Calculated properties

| Compound | Space group | Theory | Remark | Result | lab value |
|---|---|---|---|---|---|
| monoclinic CuSi2P3 | Cc | hybrid DFT (HSE06) | - | theoretical smallest direct gap 0.98 eV; crystal density 3.28 g/cc | - |
| tetragonal ordered Hg0.25Cd0.75Se | I-42m | hybrid DFT (HSE06) | - | theoretical smallest direct gap 1.08 eV | - |
| rhombohedral Cs6Sn43H6 | R32 | hybrid DFT (HSE06) | - | theoretical smallest direct gap 0.61 eV | - |
| tetragonal Ag2BiNi2(AsO4)3 | I41/acd | r2SCAN+U | - | theoretical smallest direct gap 2.48 eV | - |
| monoclinic CuGe2P3 | Cc | hybrid DFT (HSE06) | - | theoretical smallest direct gap 1.13 eV | CuGe2P3 (E1, F-43m): optical gap = 0.9 eV (powder, 300 K, diffuse reflection) |
| monoclinic Al2Ge3O9 | Cm | hybrid DFT (HSE06) | - | theoretical smallest direct gap 4.39 eV; crystal density 4.86 g/cc | - |
| BiInTe | Pnma | hybrid DFT (HSE06) | - | theoretical smallest direct gap 0.89 eV | - |
| tetragonal ordered Mg0.2Hg0.8S | I-4m2 | hybrid DFT (HSE06) | - | theoretical smallest direct gap 0.96 eV; theoretical SOC-corrected band gap 0.93 eV | - |
| Zn2NCl | Pna21 | DFT (r2SCAN) | - | theoretical smallest direct gap 2.62 eV | band gap = 3.21 eV |
| orthorhombic Gd3GaO6 | Cmc21 | hybrid DFT (HSE06) | - | theoretical smallest direct gap 5.43 eV; theoretical SOC-corrected band gap 5.26 eV | - |
| monoclinic Ac2Be2O5 | C2/c | hybrid DFT (HSE06) | - | theoretical smallest direct gap 5.82 eV; theoretical SOC-corrected band gap 5.79 eV | - |
| trigonal W2SiSe4S2 | P-3m1 | hybrid DFT (HSE06) | - | theoretical smallest direct gap 1.71 eV | - |
| hexagonal hafnium(IV) sulfide | P63/mmc | HSE06+D3 | - | theoretical smallest direct gap 1.62 eV; theoretical SOC-corrected band gap 0.56 eV; crystal density 6.34 g/cc; decomposition energy ΔE_d (compound minus competing phases) 238 meV per atom | HfS2 (P-3m1): band gap = 1.96 eV, density = 6.03 g/cm³ |
| orthorhombic H4BN | Amm2 | hybrid DFT (HSE06) | - | theoretical smallest direct gap 6.39 eV | - |
| monoclinic dibarium germanate | P21/c | DFT (r2SCAN) | - | theoretical smallest direct gap 4.95 eV | - |
| orthorhombic Nd2CuSbSe5 | Pnma | hybrid DFT (HSE06) | 4f levels left out | theoretical smallest direct gap 1.05 eV | - |
| trigonal Mg4V2O9 | P-3c1 | hybrid DFT (HSE06) | - | theoretical smallest direct gap 3.56 eV | - |
| monoclinic NiPt2O6 | C2/c | r2SCANh | - | theoretical smallest direct gap 2.10 eV; theoretical SOC-corrected band gap 2.03 eV; crystal density 8.14 g/cc; decomposition energy ΔE_d (compound minus competing phases) 116 meV per atom | - |
| orthorhombic Ti3Po2O10 | Pbcn | hybrid DFT (HSE06) | - | theoretical smallest direct gap 3.85 eV; theoretical SOC-corrected band gap 3.21 eV; crystal density 6.78 g/cc; decomposition energy ΔE_d (compound minus competing phases) 28 meV per atom | - |
| monoclinic Li2CaSnGeTe4 | Cm | r2SCANh | - | theoretical smallest direct gap 1.49 eV; theoretical SOC-corrected band gap 1.37 eV; decomposition energy ΔE_d (compound minus competing phases) 61 meV per atom | - |
| (OF2)(SF6) | P1 | HSE06+D3 | - | theoretical smallest direct gap 6.56 eV; crystal density 2.19 g/cc; decomposition energy ΔE_d (compound minus competing phases) 25 meV per atom | - |
| NdNbO4 | C2/c | hybrid DFT (HSE06) | 4f levels left out | theoretical smallest direct gap 5.35 eV | - |
| trigonal ZnGaPS | P3m1 | hybrid DFT (HSE06) | - | theoretical smallest direct gap 1.90 eV; theoretical SOC-corrected band gap 1.87 eV | - |
| Al4Ge3O12 | Pnma | hybrid DFT (HSE06) | - | theoretical smallest direct gap 5.61 eV; crystal density 3.95 g/cc | - |